Simulation summary

Formula & Space group & Method & Volume [Å³ per atom] & experiment \\
\hline
SnSi2 & Cm & PBE+D3(BJ) & 25 & - \\
TlLi3Se3 & Pm-3m & r²SCAN & 25 & - \\
In3GaP2As2 & Fmm2 & SevenNet-0 (machine-learned potential) & 26 & - \\
Zr2TiN3 & I4/mmm & PET-OMat-S (machine-learned potential) & 11 & - \\
W2Se3Te & C2/m & MACE-MPA-0+D3(BJ) (machine-learned potential) & 22 & - \\
2H-NbS2 & - & r²SCAN+D3(BJ) & 20 & - \\
β-Si3N4 & P63/m & PET-MAD-S 1.6 (machine-learned potential) & 10 & volume 10.39 Å³/atom (200 K, diffraction) \\
TaIn2SbO8 & Cm & PBEsol & 13 & - \\
Mo2SeS3 & Cm & PET-OMAD-S+D3(BJ) (machine-learned potential) & 17 & - \\
Mo2TiHfSi4 & C2/m & PET-OMat-S (machine-learned potential) & 16 & - \\
RbCsO2 & Imm2 & PBEsol & 24 & - \\
YCeNa2Se4 & C2/m & SevenNet-0+D3(BJ) (machine-learned potential) & 26 & - \\
Al3InSb3As & R3m & PBEsol & 29 & - \\
3R-ZrCl2 & R3m & PBE+D3(BJ) & 21 & volume 21.33 Å³/atom (diffraction) \\
Pb3GeSn2 & P3m1 & PET-OMat-S (machine-learned potential) & 38 & - \\
Ta3HfSe8 & Pmmm & MACE-MPA-0 (machine-learned potential) & 24 & - \\
Ge3Sn2SiN8 & Pm & LDA & 13 & - \\
AlSe & C2/m & CHGNet 0.3.0+D3(BJ) (machine-learned potential) & 24 & - \\
Al3InSc2N6 & P31m & PBEsol & 12 & - \\
InAl2ScN4 & Cm & PET-OMat-S (machine-learned potential) & 10 & - \\
GeSi3O8 & P2/m & optB86b-vdW & 8 & - \\
VTiSi4 & Amm2 & PBE & 14 & - \\
VNbTa2O10 & Pm & PET-OMat-S (machine-learned potential) & 12 & - \\
SiSe2 & Fdd2 & PET-MAD-S 1.6+D3(BJ) (machine-learned potential) & 25 & SiSe2 (Ibam): volume 28.25 Å³/atom (diffraction) \\